DFT results

rock-salt zirconium carbide in Fm-3m, no. 225; r²SCAN+rVV10; volume: 13.0 Å³/atom; vs lab value: volume 12.98 Å³/atom (298 K, diffraction)
CrCu2In in Fm-3m, no. 225; PET-OMat-S (machine-learned potential); volume: 14.9 Å³/atom
ceria (CeO2) in Fm-3m; HSE06; volume: 13.1 Å³/atom; vs lab value: volume 13.18 Å³/atom (298 K, diffraction)
Pt3Ru2 in R-3m, no. 166; r²SCAN; volume: 14.6 Å³/atom
SbTi3 in Cmcm, no. 63; r²SCAN; volume: 17.6 Å³/atom; vs lab value: SbTi3 (Pm-3n): volume 17.76 Å³/atom (diffraction)
V4InGaC2 in P-6m2, 3 + 3 superlattice; r²SCAN; volume: 12.5 Å³/atom
MgSbSr in I4/mmm, no. 139; SOGGA; volume: 28.6 Å³/atom
IrPbSn in P4/mmm, no. 123, 2:2 superlattice; r²SCAN; volume: 23.0 Å³/atom